With HSE06, we obtain for Ru6Zn4SiGe (space group C2/m) an atomic volume of 13 A^3/atom.
Calculations on In3Ga3Al2Sb8 (space group R3m) with PET-OMAD-S (machine-learned potential) yield an atomic volume of 31 A^3/atom.
Calculations on rhombohedral Sb2Se2Te (space group R-3m) with LDA yield an atomic volume of 27 A^3/atom. Measurements on Sb2Se2Te (R3m) find a volume of 28.79 Å³/atom (diffraction).
Calculations on α-quartz SiO2 (space group P3221) with PET-OMat-S (machine-learned potential) yield an atomic volume of 13 A^3/atom. Experimentally, it has a volume of 12.58 Å³/atom (diffraction).
Calculations on trigonal PtTiS2Se2 (space group P-3m1) (at a pressure of 3 GPa) with BEEF-vdW yield an atomic volume of 20 A^3/atom.
Calculations on orthorhombic CuRb3I2 (space group Immm) with r2SCAN+D3(BJ)-ATM yield an atomic volume of 47 A^3/atom.
Calculations on trigonal AlAgSe2 (space group P3m1) (+1.5% uniaxial deformation along [1-100]) with r2SCAN yield an atomic volume of 22 A^3/atom. Experimentally, unstrained AlAgSe2 (I-42d) has a volume of 23.83 Å³/atom (diffraction).
Calculations on orthorhombic AlGaSrTe2S2 (space group Pnc2) with PBEsol yield an atomic volume of 27 A^3/atom.
Calculations on V6CN2 (space group P-31m) with r2SCAN yield an atomic volume of 10 A^3/atom.
With r2SCAN+SOC, we obtain for tetragonal ordered Mg1.5Cd0.5Cu (space group P4/mmm) an atomic volume of 17 A^3/atom.
Calculations on Hg4Cu (space group I4/mmm) with HSE12 yield an atomic volume of 22 A^3/atom.
With MACE-MPA-0 (machine-learned potential), we obtain for cubic NiSi2 (space group Fm-3m) an atomic volume of 13 A^3/atom. Experiment gives it a volume of 13.17 Å³/atom (diffraction).
With HSE06, we obtain for orthorhombic BiRu2Mn (space group Immm) an atomic volume of 16 A^3/atom.
With PBEsol, we obtain for orthorhombic ordered SrS0.25Se0.75 (space group Cmmm) an atomic volume of 29 A^3/atom.
With PET-OMAD-S (machine-learned potential), we obtain for cubic PbHf3O8 (space group P-43m) an atomic volume of 11 A^3/atom.
With PBEsol, we obtain for RbMgAs (space group P4/nmm) an atomic volume of 28 A^3/atom.
With PBEsol, we obtain for rhombohedral ordered Ti1.5Zr1.5Au (space group R32) an atomic volume of 18 A^3/atom.
Calculations on monoclinic Al6InSb3As4 (space group C2/m) with r2SCAN yield an atomic volume of 21 A^3/atom.
Calculations on Ti2Ru3Sn (space group P-3m1) with PET-OMat-S (machine-learned potential) yield an atomic volume of 15 A^3/atom.
With SevenNet-0 (machine-learned potential), we obtain for trigonal ordered Si0.5Ge0.5 (space group P-3m1) an atomic volume of 22 A^3/atom.
Calculations on tetragonal BeLi2SiSe4 (space group I-4) with r2SCAN yield an atomic volume of 21 A^3/atom.
Calculations on tetragonal ordered Mg0.5Cd0.5S (space group P-4m2) ((001) plane strained biaxially by -3.6%) with PET-OMat-S+D3(BJ) (machine-learned potential) yield an atomic volume of 23 A^3/atom.
With PBEsol, we obtain for Y3PdAl3Ge2 (space group P-62m) an atomic volume of 19 A^3/atom.
Calculations on orthorhombic Ga2NSb (space group Pmc21) (+2.4% uniaxial deformation along [100]) with PBEsol yield an atomic volume of 19 A^3/atom.
Calculations on rhombohedral Ga5N2As2Sb (space group R3m) ((0001) plane strained biaxially by -1%) with PBEsol yield an atomic volume of 19 A^3/atom.
With vdW-DF3-opt1, we obtain for cubic CuRhAs (space group F-43m) an atomic volume of 15 A^3/atom.
With HSE06, we obtain for trigonal PtNiSb2 (space group P-3m1) an atomic volume of 19 A^3/atom.
Calculations on hexagonal GaAgZr (space group P-6m2) with PET-OMAD-S (machine-learned potential) yield an atomic volume of 18 A^3/atom.
Calculations on tetragonal ordered Mg2.5Cd0.5Zn2Sn (space group I4/mmm) ((001) plane strained biaxially by +0.8%) with HSE06 yield an atomic volume of 20 A^3/atom.
With OFR2, we obtain for tetragonal GaZn2Zr (space group I4/mmm) an atomic volume of 17 A^3/atom.
Calculations on Co2NiAl (space group P4/mmm) with EAM (force field) (remark: doubtful: it relaxed to a cell whose proportions differ from the given one's by over 8%) yield an atomic volume of 12 A^3/atom.
Calculations on BaCa3P4As4 (space group Cm) with r2SCAN yield an atomic volume of 24 A^3/atom.